First-principles data

Crystal  Space group  Case  measured  Theory  Result
Pb5S2SeTe2  C2/m  -  -  OFR2  calculated E$_g$^dir 0.716 eV
BaO$_4$Sr  No. 12  at p = 12 GPa  -  evGW@r2SCAN  calculated E$_g$^dir 5.179 eV; median optical transition energy 13.28 eV
rhombohedral S  No. 148  at p = 1 GPa  -  evGW0@r2SCAN  calculated E$_g$^dir 3.979 eV
SnZrGe2O8  P-42m  -  -  HSE  calculated E$_g$^dir 2.931 eV
2H-WSe2  P63/mmc  -  smallest direct gap = 1.62 eV (spectroscopic ellipsometry)  HSE  calculated E$_g$^dir 1.930 eV
Al$_4$GeSnTe$_2$  No. 82  ε_[110] = +1.2%, uniaxial  -  HSE  calculated E$_g$^dir 1.462 eV; hole effective mass (harmonic mean over directions) 0.228 m₀; E(ε) − E(0) 0.998 meV per atom; uniaxial normal stress (compression negative) 0.922 GPa
AgF$_6$Rb$_2$Tl  No. 12  -  -  r²SCAN  calculated E$_g$^dir 0.967 eV
C14H4S12  P-1  +2% uniaxial strain along [010]  -  M06-HF  calculated E$_g$^dir 7.100 eV
3R-AgGaO$_2$  -  under biaxial strain of +2.25% in the (0001) plane  unstrained AgGaO2 (β, cristobalite structure, Pna21): band gap = 2.18 eV  HSE  calculated E$_g$^dir 3.431 eV; E(ε) − E(0) 10.92 meV per atom; mean in-plane stress σ$_∥$ (positive = tensile) 6.382 GPa
C26H10F4S4  P21/c  at 1 GPa  -  r2SCAN+D3(BJ)  calculated E$_g$^dir 2.194 eV
Cd5Hg2S7  R3m  on the lattice of Cd5Hg2Se7  -  HSE  calculated E$_g$^dir 1.095 eV
C$_{10}$H$_6$Tl$_2$F$_4$N$_4$  No. 12  -  -  rVV10  calculated E$_g$^dir 1.332 eV